Simulation summary

compound	space group	system	functional	remark	result	measured
Ge2ZrSnO6	R3m	+2% biaxial strain in the (10-10) plane	LDA	-	strain-induced change in total energy 5.517 meV per atom; mean in-plane stress (negative in compression) 3.383 GPa	-
Si₅Ge₃Sn₂	R3m	+1.5% (0001) biaxial strain	PBE	-	DOS near EF (about ±0.2 eV) 0.048 states/eV per atom; strain-induced change in total energy 4.670 meV per atom; mean in-plane stress (negative in compression) 2.097 GPa	-
HfTiCN	P4/mmm	-	PBE	without LO-TO splitting	highest optical phonon frequency at Γ 598 1/cm	-
GaCr₂C MAX phase	-	uniaxial strain ε = -3% along [1-100]	MACE-MPA-0 (machine-learned potential)	-	atomic volume 11.1 Å³/atom	-
ZrHfO₄	I4₁/a	uniaxial strain ε = -1.2% along [001]	PBEsol	-	CBM effective mass 0.77 mₑ	-
GeSi₃O₈	P2/m	-	PBEsol+U	-	directionally averaged hole effective mass (harmonic mean) 1.242 mₑ	-
PbSiGe₂	P-4m2	-	PBEsol	-	formation energy per atom 0.22 eV/atom	-
CdAg₂	I4/mmm	+0.75% (001) biaxial strain	PBEsol	-	(001) out-of-plane strain -0.953 %	-
Nb₂VN₃	P-62m	-	r2SCAN	-	calculated Eg 0.00 eV	-
WTaGe₂Si₂	C2/m	under biaxial strain of +3% in the (010) plane, other dimensions fixed	PBEsol	-	strain-induced change in total energy 33.66 meV per atom; mean in-plane stress (negative in compression) 11.77 GPa	-
Al₅GaAs₆	P3m1	-	PBE	-	calculated smallest direct gap 1.242 eV	-
Li2PtIn	F-43m	-	PBEsol	-	crystallographic density Dx 8.642 g/cc; average nearest-neighbour interatomic distance 2.724 Å; unit-cell parameter a 6.290 Å; mean In-site bond distance (CN = 8) 2.724 Å	-
rutile-type SiO₂	-	-	MACE-MPA-0 (machine-learned potential)	-	bulk modulus B 281 GPa	bulk modulus = 313 GPa (stishovite, isothermal, fitted with K' = 1.7)
Al₂AsBi	P3m1	lattice fixed to that of Al₂AsSb	PBE	-	average nearest-neighbour interatomic distance 2.529 Å; mean Bi-site bond distance (CN = 4) 2.673 Å	-
CoCu	P4/mmm	-	PBEsol	-	DOS near EF (about ±0.4 eV) 1.099 states/eV per atom; DOS spin polarization near EF -68.71 %; largest atomic spin magnetic moment 1.625 Bohr magnetons; E − E(R-3m ordering) 39.95 meV per atom	-
MnLiAs	P4/nmm	-	r2SCAN	-	largest atomic spin magnetic moment 3.584 Bohr magnetons	ordered moment = 3.72 μB (for Mn, at 1.6 K, by neutron diffraction, on a powder)
AgZr	Pm-3m	-	PET-MAD-S 1.6 (machine-learned potential)	-	formation energy per atom 0.04 eV/atom	-
BaCaZr2O6	P4/mmm	-	HSE06	-	calculated smallest direct gap 4.795 eV	-
GaAuSe₂	I222	lattice fixed to that of TlGaSe₂	PBE	doubtful	DOS near EF (about ±0.2 eV) 0.275 states/eV per atom	-
MoSTe	R3m	under an applied pressure of 4 GPa	PBE+D2	doubtful: the gap is so narrow that the bands may be inverted	CBM effective mass 0.56 mₑ	-
ZnMgO₂	R3m	+1.6% (0001) biaxial strain	rigid-ion Morse (force field)	-	strain-induced change in total energy 4.343 meV per atom; mean in-plane stress (negative in compression) 3.608 GPa	-
Nb₂VCN₂	C2	lattice fixed to that of TaNb₂CN₂	PBEsol	-	average nearest-neighbour interatomic distance 2.207 Å; mean V-site bond distance (CN = 6) 2.222 Å	-
Fe₃ScO₆	R3	-	CHGNet 0.3.0 (machine-learned potential)	-	frequency of the lowest Γ-point optical mode (negative values denote imaginary frequencies) 134.4 1/cm	-
SnSi3O8	C2	-	SevenNet-0 (machine-learned potential)	-	atomic volume 16.5 Å³/atom	-